| formula | symmetry | case | method | remark | result | experiment |
|---|---|---|---|---|---|---|
| Ge1 O5 Y2 | C2/m | temperature: 300 | Boltzmann equation in PET-MAD, on a structure that the potential relaxed and DFT didn't | - | MLIP-BTE ⟨κ_lat⟩ at 300 K 13.31 W/m-K; largest principal value of the lattice thermal conductivity tensor at 300 K (machine learning interatomic potential, phonon BTE) 15.45 W/m-K; phonon thermal conductivity κph in the direction where it is lowest, from the Boltzmann equation with an ML potential at 300 K 9.63 W/m-K; max-to-min anisotropy ratio of the phonon thermal conductivity at 300 K from BTE calculations with a machine-learned force field 1.60; mean lattice contribution to the thermal conductivity at 300 K with all elements monoisotopic (Boltzmann equation, machine-learnt potential) 13.38 W/m-K; mean relative phonon linewidth at 300 K (BTE, machine-learning potential) 1.55 % | - |
| Bi2 Hf5 Ir1 | I4/mcm | - | r²SCAN+rVV10 | - | ρ 14.53 g/cm³; E_hull (compound itself excluded from the hull) 41 meV/atom; cohesive energy of the solid 6.22 eV per atom; DOS at EF 0.92 per eV per atom | - |
| Cs8 O1 | I4/m | (2 1 1) facet | r2SCAN | perhaps lowered by a distortion | surface formation energy 0.0 J/m² | - |
| N5 O2 Sc7 | Immm | - | r2SCAN | - | polarization contrast in reflectance at 633 nm 8 points; ⟨ε2^inter⟩ (λ = 800–2500 nm) 1.5; average C_abs/V of a small sphere in water (λ = 700–1350 nm) 39.3 μm² per μm³; average C_abs/V of a small sphere in water (λ = 400–700 nm) 6.2 μm² per μm³ | - |
| As2 Ba1 Sn1 | I-42d | - | r²SCAN+rVV10 | - | net magnetic moment μ 0.0 μB/atom | - |
| RbNbS2 | P-6m2 | - | r²SCAN+rVV10 | - | shear modulus 49 GPa; modulus of elasticity 121 GPa | - |
| Hf4CN3 | P4/mmm | start: r²SCAN | G0W0@r²SCAN | - | G0W0 electron lifetime at 2 eV 8.8 fs; G0W0 electron inelastic mean free path at 2 eV 8.7 nm; τh at 2 eV (G₀W₀) 10.1 fs; inelastic mean free path (IMFP) of 2 eV holes from G₀W₀ 7.9 nm; G0W0 electron inelastic mean free path at 5 eV 1.3 nm | - |
| Be3 Co1 Ni2 | P-3m1 | spin-orbit: if heavy | r2SCAN | - | ρ(300 K) for 8 nm × 8 nm wire (r2SCAN, SOC-corrected where applicable) 16.6 μΩ-cm | - |
| ω-Zr | P6/mmm | (11-20) surface | r²SCAN+D4 | - | surface formation energy 1.9 J/m² | Zr (α (hcp), P63/mmc): mean surface energy 1.9 J/m² |
| Zr3Pd3Sb4 | I-43d | - | HSE06 | - | calculated Eg^dir 1.12 eV; calculated SOC-corrected band gap 0.75 eV | - |
| La1 Pb2 S1 Se4 Sn1 Tl1 | R3m | (10-17) facet | r2SCAN | - | surface formation energy 0.3 J/m² | - |
| NiAs-type MgTe | P63/mmc | - | r²SCAN+rVV10 | - | volume per atom 26 Å³ per atom | MgTe (P63mc): volume 32.42 Å³/atom (diffraction) |
| O2 Si1 | P-62c | - | r2SCAN | - | ρ 1.77 g/cm³; E_hull (compound itself excluded from the hull) 40 meV/atom | O2 Si1 (amorphous): density 2.27 g/cm³ (300 K) |
| Cu2 Ni1 O3 | Pmmn | - | r²SCAN+U | - | bulk modulus 127 GPa | - |
| Ba1 La2 O4 | Fd-3m | - | r²SCAN, of the electrons alone, at long wavelengths | - | birefringence 0.000; RI 1.928 | - |
| Cu1 Na1 O2 | Pnnm | temperature: 300 | Boltzmann equation in r²SCAN+U | - | κl,avg (300 K, phonon BTE, r2SCAN+U) 15.43 W/m-K; lowest directional κL at 300 K (r²SCAN+U) 4.83 W/m-K; κL,max/κL,min (r2SCAN+U, 300 K) 7.4; mode-averaged phonon linewidth normalized by frequency at 300 K in r2SCAN with a Hubbard U correction 2.3 %; proportion of κ_lat due to intermode phonon tunnelling at 300 K (Boltzmann transport, r²SCAN+U) 1.52 % | - |
| Bi2 Ca1 O6 | P-31m | - | r2SCAN | - | shear modulus 43 GPa; modulus of elasticity 112 GPa | - |
| Ga2 O6 Rh1 Sc1 | P-1 | - | G0W0@r²SCAN (with r²SCAN's spin-orbit coupling added) | - | calculated Eg^dir (G0W0+SOC) 3.15 eV; calculated ΔEg (direct minus fundamental, SOC-corrected G0W0) 0.00 eV | - |
| C3 Si1 Ti4 | P63/mmc | - | PBEsol | - | formation energy -0.9 eV per atom | - |
| YWN3 | Pnma | temperature: 300 | Boltzmann equation in PET-MAD, on a structure that the potential relaxed and DFT didn't | - | MLIP-BTE ⟨κ_lat⟩ at 300 K 4.92 W/m-K; largest principal value of the lattice thermal conductivity tensor at 300 K (machine learning interatomic potential, phonon BTE) 6.63 W/m-K; phonon thermal conductivity κph in the direction where it is lowest, from the Boltzmann equation with an ML potential at 300 K 3.06 W/m-K; max-to-min anisotropy ratio of the phonon thermal conductivity at 300 K from BTE calculations with a machine-learned force field 2.17; mean lattice contribution to the thermal conductivity at 300 K with all elements monoisotopic (Boltzmann equation, machine-learnt potential) 4.92 W/m-K; mean relative phonon linewidth at 300 K (BTE, machine-learning potential) 3.19 % | - |
| PtBe3Al2 | R3m | (0001) surface | r2SCAN | - | surface formation energy 0.3 J/m² | - |
| RbTlSnTeS2 | Pnma | (001) surface | r²SCAN+rVV10 | - | valence band maximum below the vacuum level 4.4 eV | - |
| Ag3 Au1 Ga2 In2 Te8 | P2 | - | r²SCAN+rVV10 | - | κ_lat along the a axis at 300 K from the phonon Boltzmann equation in r2SCAN 0.48 W/m-K; lattice contribution to the thermal conductivity along b at 300 K (Boltzmann transport, r2SCAN meta-GGA) 0.40 W/m-K; κL,c(300 K) from DFT (r2SCAN) + phonon BTE 0.50 W/m-K; phonon mean free path at 50% cumulative lattice thermal conductivity at 300 K (BTE, r2SCAN) 5.1 nm; direction-averaged phonon thermal conductivity of the isotopically pure crystal at 300 K from the Boltzmann transport equation with r2SCAN 0.46 W/m-K; four-phonon (4ph) share of scattering among the phonons responsible for heat transport at 300 K from the Peierls–Boltzmann equation in r2SCAN 33.0 % | - |
| ScNiIn | P-62m | - | LDA | - | net magnetic moment μ 0.0 μB/atom | - |